Computed values

Formula, Symmetry, Case, observed, Functional, Remark, Result
Janus SnSSe, No. 156, "ultrathin sheet, 4-layer", -, PET-OMat-S+D3(BJ) (machine-learned potential), -, cleavage energy 0.4 J m⁻²
θ-Al₂O₃, -, "(100) facet, 11.6 Å thick film", Al2O3 (phase not stated): mean surface energy = 0.9 J/m², DFT (PBE), -, surface energy 0.6 J m⁻²
CdI2-type HfSe₂, -, "ultrathin sheet, thickness 1 layer", "bulk HfSe2 (1T octahedral layered, P-3m1): band gap = 1.13 eV", PBE0@PBE, -, calculated electronic band gap 2.0 eV
rock-salt PbS, Fm-3m, "(001) surface, 11.7 Å film", PbS (Fm-3m): electron affinity = 4.6 eV (300 K), DFT-LDA, -, electron affinity 3.5 eV
Sc₂AlN₃, No. 139, -, -, r2SCANh, -, calculated electronic band gap 1.3 eV
monoclinic ZrO₂, -, -, "a = 5.147, b = 5.204, c = 5.313 Å (X-ray powder diffraction, on the paper's own axes), density = 5.89 g/cm³ (monoclinic, 298 K)", DFT (PBE), -, unit-cell edge length a 5.190 Å; b-axis length 5.243 Å; cell length c 5.379 Å; calculated density 5.673 g cm⁻³; mean distance to the closest neighbouring atom 2.094 Å; β angle of the conventional unit cell 99.68 °
CdHgZn2S4, Cm, "neutral Hg-on-Cd antisite, under +1% of biaxial strain in the (10-10) plane, 32-atom cell, from the pure elements", -, DFT (PBEsol), -, formation enthalpy 0.9 eV
MgZnO2, P-4m2, "neutral Zn-on-Mg antisite, 32-atom cell, from the pure elements", -, rev-vdW-DF2, doubtful: it includes the strain energy of another functional's geometry, formation enthalpy 2.5 eV
MoReS₂Se₂, No. 8, -, -, optB88-vdW, -, N(E) within ~0.2 eV of E_F 0.425 states/eV per atom
YN, -, "slab cut parallel to the (001) plane, thickness ~7 Å, Sc replacing the outermost Y atoms", -, HSE03, -, electron affinity 3.6 eV
GaAl₂P₃, No. 119, -, -, r2SCAN+D3(BJ), doubtful: it includes the strain energy of another functional's geometry, formation energy from the elements -0.7 eV atom⁻¹
LiF, -, "neutral native lithium interstitial (Liᵢ), Li-rich limit, 54-atom supercell", -, PET-OMat-S (machine-learned potential), -, formation enthalpy 1.3 eV
ordered AlSb₀.₅As₀.₅, No. 115, -, -, r2SCAN meta-GGA, -, enthalpy of mixing ΔH_mix from the F4̄3m end members AlSb and AlAs 39.86 meV/atom
HfTi3O8, Amm2, -, -, PBE+U, -, mean electronic dielectric constant ε_∞ 5.633; isotropically averaged refractive index n(λ → ∞) 2.373
Ga₂AlAs₂Sb, No. 8, "(010) facet, 4.2 Å thick film", -, DFT-LDA, -, electron affinity 3.8 eV
Sr₂CoMnO₅, No. 123, -, -, DFT (PBE), -, formation energy from the elements -2.1 eV atom⁻¹
TaNbAsP, No. 8, -, -, HSE06 hybrid DFT, -, calculated HOMO-LUMO gap 0.084 eV
RuIrSi₄, No. 166, "(112̄0) facet, 6.0 Å thick film", -, DFT-LDA, -, work function φ 4.8 eV
ordered Ta₂.₅Nb₀.₅Sb, No. 115, -, -, MACE-MPA-0 (machine-learned potential), -, incompressibility 252 GPa
Ru2Pt, R32, "Pd substituting for Ru (next to 6 Pt and 6 Ru), 1 in 16", -, DFT-LDA, doubtful: it includes the strain energy of another functional's geometry, energy of substitution 0.5 eV
LiH, Fm-3m, "(001) surface, 22.1 Å film", -, DFT (PBE), -, electron affinity 1.7 eV
CdI2, -, "Ga substituting for Cd in a sheet, 1 in 12", -, DFT (PBE), -, valence band maximum below the vacuum level 5.4 eV
MgSn₃O₄, -, ultrathin sheet, -, SCAN, -, formation energy from the elements -1.6 eV atom⁻¹
YLaSi₂O₇, No. 5, -, -, DFT (PBEsol), -, mean bond length at the Si site for 4-fold coordination 1.642 Å
In₃PAsSb, No. 8, -, -, PET-MAD-S 1.6 (machine-learned potential), -, incompressibility 54 GPa
MnPtSb, No. 216, "(110) facet, 6.6 Å thick film", -, r2SCAN meta-GGA, -, work function φ 4.6 eV
CSi3, Pm, -, -, GFN1-xTB (tight binding), -, N(E) within ~0.4 eV of E_F 0.185 states/eV per atom
Co₂NiSi₆, No. 71, "(100) facet, 7.6 Å thick film", -, DFT-LDA, doubtful: it includes the strain energy of another functional's geometry, surface energy 2.0 J m⁻²
GaAlNP, No. 156, "(112̄0) facet, 8.6 Å thick film", -, RPBE, -, electron affinity 3.7 eV
TiFe, -, "slab cut parallel to the (110) plane, thickness ~8 Å, Co replacing the outermost Fe atoms", -, rev-vdW-DF2, -, N(E) within ~0.2 eV of E_F 0.526 states/eV per atom
ordered Hf₀.₅Ti₀.₅O₂, No. 13, "(001) facet, 10.2 Å thick film", -, revPBE, doubtful: it includes the strain energy of another functional's geometry, surface energy 1.0 J m⁻²
SrLaSn8, Amm2, -, -, DFT (PBE), -, mean atomic volume 30 Å³ per atom